YYbAl₂O₆ (P3̄m1); PBEsol; ε_s: 15.6
Ta2O5 (Cmmm), started as P2/m; PBEsol (remark: doubtful); ε_s: 126.5 [measured: Ta2O5 (phase not stated): static permittivity = 27 (293 K)]
fluorite MgF2 (Fm-3m); PBE; ε_s: 10.8 [measured: MgF2 (P42/mnm): static permittivity = 5 (bulk value)]
BiSeCl (Pnma), at 4.5 GPa; PBE; ε_s: 24.1
ScCu₂GaO₄ (P3̄m1); PBEsol; ε_s: 12.0
2H-SiC, started as wurtzite; PBEsol; ε_s: 10.6 [measured: SiC (4H, P63mc): static permittivity = 10.2]
ordered ZnS₀.₅Se₀.₅ (P4̄m2), at 3 GPa; PBE; ε_s: 9.5
ordered PbZr₀.₅Ti₀.₅O₃ (P4mm); PBE; ε_s: 78.7 [measured: PbZr0.5Ti0.5O3 (tetragonal perovskite, mainly c-axis oriented, slight rhombohedral content, P4mm): static permittivity = 250 (film, along c, 300 K, LCR meter)]
Ba₂HfPbO₆ (P4/mmm); LDA (remark: doubtful); ε_s: 49.0
alpha-BiB3O6 (C2), -2.4% uniaxial strain along [001]; PBE (remark: doubtful: it relaxed to a cell whose proportions differ from the given one's by over 8%); ε_s: 8.3 [measured: unstrained BiB3O6 (α, C2): static permittivity = 13.8 (single crystal, 298 K, eps33 component, constant stress, impedance method)]
CaPdCl₆ (R3̄); PBE (remark: doubtful); ε_s: 8.7
PbCl2-type BaBr₂; PBEsol; ε_s: 10.9
C2Si (P3m1), -2.4% biaxial strain in the (0001) plane; PBE; ε_s: 9.1
hexagonal LiO (P6₃/mmc), +1% uniaxial strain along [11-20]; PBEsol; ε_s: 9.2
BAl₂N₃ (P6₃mc); r2SCAN; ε_s: 11.1
tetragonal YOCl (P4/nmm), +1.12% shear strain between [001] and [100]; LDA; ε_s: 15.1
YF₃ (Pm3̄m), started as Pm-3m; PBEsol; ε_s: 6.3 [measured: YF3 (Pnma): static permittivity = 15.8 (along c, 295 K, polarized infrared reflectance)]
LiAsO₃ (R3m); PBE+D3(BJ) (remark: doubtful); ε_s: 7.5
tetragonal PbTiO3 (P4mm), +2.4% biaxial strain in the (100) plane; PBEsol; ε_s: 86.2 [measured: unstrained PbTiO3 (perovskite, P4mm): static permittivity = 200 (approximate value)]
Mg₂ZnO₃ (P3̄m1), +1.6% uniaxial strain along [0001]; r2SCAN; ε_s: 14.2
Li4H3O3I (P21/m), on the lattice of Li4H3O3Br; PBE; ε_s: 4.7
OsRuAs4 (P2/m); PBE (remark: doubtful); ε_s: 36.1
2H-CuAlO₂ (P6₃/mmc); PBEsol; ε_s: 9.5 [measured: CuAlO2 (R-3m): static permittivity = 5.5 (single crystal, along c, polarized infrared reflectance)]
Mg3Zn2CdTe6 (P31m); PBEsol (remark: doubtful); ε_s: 9.7
delafossite ScCuO2 (R-3m), +2.25% shear strain between [11-20] and [1-100]; PBEsol; ε_s: 13.6
ordered SrZr₀.₅Ti₀.₅O₃ (I4/m), -1% uniaxial strain along [001]; r2SCAN; ε_s: 80.8
B6As (R-3m); PBE; ε_s: 8.1
CdZn₂S₃ (P3m1), -2.4% biaxial strain in the (0001) plane; PBE; ε_s: 9.5
Ge3Si3N8 (C2), +2.4% uniaxial strain along [001]; PBEsol; ε_s: 10.7
wurtzite GeC (P6₃mc); PBE; ε_s: 11.1
ordered Sc₀.₂₅Al₀.₇₅N (P3m1); PBE; ε_s: 10.4 [measured: Sc0.25Al0.75N (alloy, wurtzite, P63mc): static permittivity = 22 (film, along c, 300 K, capacitance-voltage)]
Hf₃Ge₃N₈ (Imm2); PBEsol (remark: doubtful); ε_s: 30.1